Calculated properties

We ran DFT-PBEsol on NaCuMnTeSe (space group P3m1, no. 156) (1 + 1 superlattice) and found that its volume is 22.3 Å³ per atom.
We ran DFT-r2SCAN on TiNbAl2 (space group P4/mmm) (3 + 3 superlattice) and found that its volume is 16.4 Å³ per atom.
When β-V2N (space group P-31m, no. 162) is calculated with PET-OMat-S (machine-learned potential), the volume is 10.6 Å³ per atom.
We ran optB88-vdW+U on ceria (CeO2) (space group Fm-3m, no. 225) and found that its volume is 13.8 Å³ per atom. Experimentally, it has a volume of 13.19 Å³/atom (295 K, diffraction).
We ran DFT-r2SCAN on HfSn2 (space group Cmcm, no. 63) and found that its volume is 22.7 Å³ per atom.
When Ti4CrWAl2Ga2 (space group Pm, no. 6) (4 + 4 superlattice) is calculated with PET-OMat-S (machine-learned potential), the volume is 16.0 Å³ per atom.
When In2GaAlAs4 (space group Cm, no. 8) is calculated with PET-OMAD-S (machine-learned potential), the volume is 25.5 Å³ per atom.
We ran MACE-MPA-0 (machine-learned potential) on WC-type RuC (remark: doubtful: it relaxed to a cell whose proportions differ from the given one's by over 8%) and found that its volume is 9.6 Å³ per atom.
We ran DFT-PBEsol on Cd3Zn3Se2Te4 (space group Pm, no. 6) and found that its volume is 28.9 Å³ per atom.
We ran TPSS on MgTaAu2 (space group P4/mmm, no. 123) and found that its volume is 17.4 Å³ per atom.
When Cr2Ru5Rh5 (space group Pmmm) (1 + 1 superlattice) is calculated with DFT-r2SCAN, the volume is 13.3 Å³ per atom.
We ran vdW-DF3-opt1 on C15 TaV2 and found that its volume is 14.6 Å³ per atom. Measurements on it find a volume of 15.29 Å³/atom (diffraction).
When anti-Ruddlesden–Popper Ca4As2O is calculated with SevenNet-0 (machine-learned potential), the volume is 23.1 Å³ per atom.
We ran DFT-PBEsol on Zr8Cu2AsP (space group P422, no. 89) (1 + 1 superlattice) and found that its volume is 18.6 Å³ per atom.
When A15 V3Pt (space group Pm-3n) is calculated with DFT-r2SCAN, the volume is 13.7 Å³ per atom. In the lab, V3Pt (Pm-3n) shows a volume of 13.95 Å³/atom (diffraction).
We ran SevenNet-l3i5+D3(BJ) (machine-learned potential) on cubic antiperovskite Ca3GeO (space group Pm-3m) and found that its volume is 20.6 Å³ per atom. In the lab, it shows a volume of 21.14 Å³/atom (diffraction).